At the r²SCAN level, orthorhombic BiAg<sub>5</sub>Ca<sub>6</sub> (Immm, no. 71) shows an average volume per atom of 26 A^3/atom.

According to r²SCAN, monoclinic CuLi<sub>4</sub>O<sub>3</sub> (Cc, no. 9) has an average volume per atom of 10 A^3/atom.

At the r²SCAN level, orthorhombic In<sub>5</sub>Pd<sub>3</sub>Ba (Cmcm, no. 63) shows an average volume per atom of 24 A^3/atom.

According to r2SCAN+rVV10, triclinic ErPSe<sub>4</sub> (P-1, no. 2) has an average volume per atom of 27 A^3/atom.

At the r²SCAN level, tetragonal Ga<sub>2</sub>KRbF<sub>8</sub> (I-4, no. 82) shows an average volume per atom of 17 A^3/atom.

At the r2SCAN+rVV10 level, monoclinic MnTeS<sub>2</sub> (P2/m, no. 10) shows an average volume per atom of 23 A^3/atom.

According to r²SCAN, monoclinic GdNa<sub>9</sub>Ge<sub>4</sub>S<sub>12</sub> (C2, no. 5) has an average volume per atom of 22 A^3/atom.

At the r²SCAN level, tetragonal Cu<sub>2</sub>BaGe<sub>2</sub> (P4/nmm, no. 129) shows an average volume per atom of 20 A^3/atom.

According to r²SCAN, orthorhombic Ag<sub>2</sub>La<sub>7</sub>Te<sub>2</sub> (Imm2, no. 44) has an average volume per atom of 34 A^3/atom.

According to r2SCAN+rVV10, K$_{2}$ZnSiSe$_{4}$ (Fddd) has an average volume per atom of 28 A^3/atom.

According to r2SCAN+rVV10, monoclinic Pd<sub>2</sub>NiTe<sub>6</sub> (C2/m, no. 12) has an average volume per atom of 24 A^3/atom.

According to r²SCAN, Hf2MoO4(PO4)2 (Pbcn) has an average volume per atom of 16 A^3/atom.

According to r²SCAN, Sc2SnSe4 (Cmcm) has an average volume per atom of 24 A^3/atom.

According to r²SCAN, orthorhombic In<sub>9</sub>Sc<sub>2</sub>Sr<sub>3</sub> (Immm, no. 71) has an average volume per atom of 28 A^3/atom.

At the r²SCAN level, rhombohedral InRuZr<sub>6</sub> (R-3, no. 148) shows an average volume per atom of 22 A^3/atom.

At the r2SCAN+U level, triclinic Mn<sub>4</sub>MgO<sub>8</sub> (P-1, no. 2) shows an average volume per atom of 11 A^3/atom.

According to r²SCAN, half-Heusler NiScSb has an average volume per atom of 19 A^3/atom.

At the r2SCAN+rVV10 level, monoclinic SnIn<sub>3</sub>Y<sub>2</sub>Te<sub>6</sub> (C2/m, no. 12) shows an average volume per atom of 32 A^3/atom.

At the r2SCAN+rVV10 level, monoclinic In<sub>3</sub>La<sub>2</sub>CaTe<sub>6</sub> (C2/m, no. 12) shows an average volume per atom of 34 A^3/atom.

At the r²SCAN level, tetragonal Al<sub>5</sub>RhY (P4/mmm, no. 123) shows an average volume per atom of 18 A^3/atom.

According to r²SCAN, monoclinic HfTh<sub>2</sub>Ca<sub>3</sub>P<sub>6</sub> (C2/m, no. 12) has an average volume per atom of 24 A^3/atom.

At the r²SCAN level, monoclinic OsCrLi<sub>2</sub>O<sub>6</sub> (P2<sub>1</sub>/c, no. 14) shows an average volume per atom of 9 A^3/atom.

At the r2SCAN+U level, monoclinic UCeNa<sub>2</sub>Cl<sub>8</sub> (P2/m, no. 10) shows an average volume per atom of 30 A^3/atom.

At the r²SCAN level, Zr4RuCu (P4/mmm) shows an average volume per atom of 19 A^3/atom.

According to r²SCAN, tetragonal PdNiCo (I4mm, no. 107) has an average volume per atom of 12 A^3/atom.

At the r2SCAN+rVV10 level, AgP3S6 (P2/c) shows an average volume per atom of 22 A^3/atom.

According to r2SCAN+U, monoclinic UTlCs<sub>2</sub>Cl<sub>8</sub> (P2/m, no. 10) has an average volume per atom of 39 A^3/atom.

At the r2SCAN+U level, monoclinic MgCoCm<sub>2</sub>O<sub>6</sub> (P2<sub>1</sub>/c, no. 14) shows an average volume per atom of 11 A^3/atom.

At the r²SCAN level, La6Zn5Si (Cmmm) shows an average volume per atom of 26 A^3/atom.

According to r²SCAN, tetragonal SrSO<sub>4</sub> (I4<sub>1</sub>/a, no. 88) has an average volume per atom of 13 A^3/atom. Measurements on SrSO4 (Pnma) find a volume of 12.78 Å³/atom (diffraction).

At the r²SCAN level, tetragonal IrCo<sub>2</sub>Hf<sub>2</sub> (P4/mbm, no. 127) shows an average volume per atom of 15 A^3/atom.

At the r²SCAN level, orthorhombic Mn<sub>5</sub>Hf<sub>2</sub>B<sub>4</sub> (Fmmm, no. 69) shows an average volume per atom of 11 A^3/atom.